[PBEsol] NiCo₂RuSi₈ (space group P2/m, no. 10): formation energy = -0.50 eV per atom
[LDA] MnFe2CoNi8 (space group P4mm): theoretical band gap = 0.00 eV
[r²SCAN] Cr2O3 (space group R-3c): lattice constant a = 4.955 Å, lattice constant c = 13.66 Å, density = 5.213 g/cm³, mean distance to the nearest neighbour = 1.966 Å, shortest distance from O to its first shell of neighbours = 1.966 Å, longest distance from O to its first shell of neighbours = 2.018 Å [observed: a = 4.96, c = 13.59 Å (corundum), density 5.2 g/cm³ (hexagonal)]
[PET-MAD-S 1.6 (machine-learned potential)] TiNbSi₂ (space group P6̄m2, no. 187): elastic constant C11 = 130.7 GPa, elastic constant C12 = 140.2 GPa, elastic constant C13 = 132.2 GPa, elastic constant C33 = 317.8 GPa, elastic constant C44 = 145.0 GPa
[PBEsol] GaLuO₃ (space group P3m1, no. 156), -3.6% equibiaxial strain in (0001): density = 8.195 g/cm³, shortest distance from Ga to its first shell of neighbours = 1.829 Å, longest distance from Ga to its first shell of neighbours = 1.891 Å, strain normal to the (0001) plane = 6.941 % [observed: unstrained GaLuO3 (phase not stated): density 8.8 g/cm³]
[GFN1-xTB (tight binding)] Bi5SbSe2Te7 (space group P3m1) (remark: without LO-TO splitting): highest zone-center phonon frequency = 220 cm⁻¹
[PBEsol] Ni₃Pt₃Fe₂ (space group Pmmm, no. 47): net magnetic moment = 1.17 μB per atom
[r²SCAN] indium(II) sulfide (space group Pnma, no. 62): volume = 23.4 Å³ per atom [observed: volume 23.28 Å³/atom (diffraction)]
[PBEsol] Ti4AlC2Sn (space group P-6m2): formation energy = -0.79 eV per atom
[HSE06] ordered Sn₀.₅Si₀.₅C (space group P3m1, no. 156), biaxially strained by +2.4% in the (0001) plane, cell otherwise fixed: theoretical band gap = 2.00 eV
[GW (G0W0 from PBE)] ordered W₀.₅Mo₀.₅Te₂ (space group P6̄m2, no. 187): theoretical smallest direct gap = 1.262 eV
[PBEsol] Zr₂LaKO₆ (space group Pmm2, no. 25): lowest optical phonon at the zone centre (negative if imaginary) = 42.93 cm⁻¹